Calculations on Hf2Se4IBr3 in P1 with r2SCAN+D3(BJ)-ATM yield a mean electron effective mass of 0.64 m_e.

Calculations on WHf2O6 in C2 with DFT-PBEsol yield a density of 5.240 g/cm³, a mean distance to the nearest neighbour of 1.893 Å, a lattice constant a of 10.62 Å, a lattice constant b of 5.381 Å, a lattice constant c of 7.063 Å and a β of the conventional cell of 90.28 °.

Calculations on LiPd2Ni9 in P-3m1, trigonal (in the unit cell of LiPd2Cu9) with DFT (r2SCAN) yield a lowest optical phonon at the zone centre (negative if imaginary) of 95.93 cm⁻¹.

Calculations on Cs2Hg2Br2ICl3 in Pm, monoclinic with hybrid DFT (HSE06) yield a calculated band gap of 3.28 eV.

Calculations on zinc-blende Si0.5Ge0.5 (sheared by +3.6% between the [001] and [110] axes) with DFT-PBEsol yield an energy relative to the unstrained cell of 6.011 meV/atom and a shear stress of 2.518 GPa.

Calculations on Mg7HgO8 in Cmmm with DFT (r2SCAN) yield a lowest optical phonon at the zone centre (negative if imaginary) of 82.80 cm⁻¹, a mean lattice thermal conductivity at 300 K of 5.775 W/(m K) and a mean lattice thermal conductivity at 300 K with a single isotope of each element of 5.866 W/(m K).

Calculations on MgTi5 in P-6m2, hexagonal (at 15 gigapascals) with DFT-PBEsol yield a lowest optical phonon at the zone centre (negative if imaginary) of 39.13 cm⁻¹.

Calculations on CdZn3Se3Te in R3m, rhombohedral with PET-MAD-S 1.6 (machine-learned potential) yield a lowest optical phonon at the zone centre (negative if imaginary) of 32.60 cm⁻¹.

With hybrid DFT (HSE06), we obtain for Ba3SnS4 in Pmm2 (at 4 GPa) a calculated band gap of 1.38 eV.

Calculations on ReFeB2 in Amm2, orthorhombic with SevenNet-l3i5 (machine-learned potential) yield a lowest optical phonon at the zone centre (negative if imaginary) of 104.4 cm⁻¹.

With DFT-PBEsol, we obtain for SrLaAgIn in F-43m, cubic a volume of 29.0 Å³/atom.

Calculations on Nb3N5 in Cmcm, orthorhombic with DFT (r2SCAN) yield a static dielectric constant of 62.7.

Calculations on Y2HfC3 in I4/mmm, tetragonal with DFT (r2SCAN) yield a density of 7.268 g/cm³, a mean distance to the nearest neighbour of 2.366 Å, a lattice constant a of 3.478 Å, a lattice constant c of 14.82 Å and a mean distance from the C site to its 6 nearest neighbours of 2.464 Å.

With MACE-MPA-0 (machine-learned potential), we obtain for HfInSe in P4/nmm, tetragonal (remark: without LO-TO splitting) a highest zone-center phonon frequency of 194 cm-1.

Calculations on Co2GaGe in Fm-3m, cubic ((001) in-plane biaxial strain of +1.5%) with hybrid DFT (HSE06) yield a volume of 12.1 Å³/atom.

With hybrid DFT (HSE06), we obtain for AlBP2 in P3m1 (+0.5% uniaxial strain along [1-100]) a calculated smallest direct gap of 2.059 eV.

Calculations on trirutile-type magnesium tantalate (ε = +1.6% along [110], all other strain components zero) with DD-RSH-CAM yield a calculated band gap of 5.48 eV. In the lab, MgTa2O6 (P42/mnm) shows an optical gap of 4.28 eV (at an unstated temperature, from the absorption edge in transmission, on a single crystal).

With PET-MAD-S 1.6 (machine-learned potential), we obtain for ordered ZnS0.2Te0.8 in R3m, rhombohedral (sheared by +1.12% between the [11-20] and [0001] axes) an energy relative to the unstrained cell of 0.244 meV/atom and a shear stress of 0.262 GPa.

With HISS+SOC, we obtain for LaIrIn5 in P4/mmm a density of states within about 0.2 eV of the Fermi level of 0.296 states/eV per atom.

Calculations on Zr2O in Pnnm, orthorhombic with N12 yield a calculated band gap of 0.00 eV.

Calculations on Hg5AuCu2 in I4/mmm, tetragonal with DFT-PBEsol yield a density of states within about 0.4 eV of the Fermi level of 0.316 states/eV per atom and a highest zone-centre vibration of the computed cell of 152.1 cm⁻¹.

Calculations on TaHfInC in P-6m2 with MS0 yield a volume of 16.1 Å³/atom.

Calculations on LiVCoAl in F-43m, cubic ((001) in-plane biaxial strain of -2.4%) with vdW-DF-cx (remark: doubtful: the gap is so narrow that the bands may be crossed or inverted) yield a calculated band gap of 0.13 eV.

With OFR2, we obtain for Ta3NbRh4In2 in Amm2, orthorhombic a density of states within about 0.2 eV of the Fermi level of 0.755 states/eV per atom.

Calculations on Hf2Pt2Se7Te in P3m1, trigonal with HSEsol yield a calculated band gap of 0.34 eV.

Calculations on Al3AsSb2 in I-4m2, tetragonal with DFT-PBEsol (remark: doubtful) yield a static dielectric constant of 13.2.

With PBEsol+D3(BJ), we obtain for B3PAsSb in P3m1, trigonal (at 8 gigapascals) a calculated band gap of 0.41 eV.

Calculations on HfVS2Te2 in P-6m2, hexagonal with r2SCAN+rVV10 yield a density of states within about 0.2 eV of the Fermi level of 0.339 states/eV per atom, a spin polarisation near the Fermi level of -5.37 % and a largest spin moment on one atom of 1.293 μB.

Calculations on ScSbNi2O6 in R3, rhombohedral with PET-OMat-S (machine-learned potential) (remark: not the ground state) yield a lowest optical phonon at the zone centre (negative if imaginary) of 166.5 cm⁻¹.

Calculations on SrS2 in C2/c with DFT-PBEsol yield a volume of 24.6 Å³/atom.

Calculations on Sc3Ga2N5 in C2/m with GW (G0W0 from r2SCAN) yield a calculated band gap of 2.15 eV.

With MACE-MPA-0 (machine-learned potential), we obtain for Pt4AgTi4Cu in Pmm2, orthorhombic (remark: doubtful: the cell and its end members may not have kept one structure) an energy of mixing from Pt4AgCu5 and Pt4AgTi5 in the Pmmm structure of -40.84 meV/atom.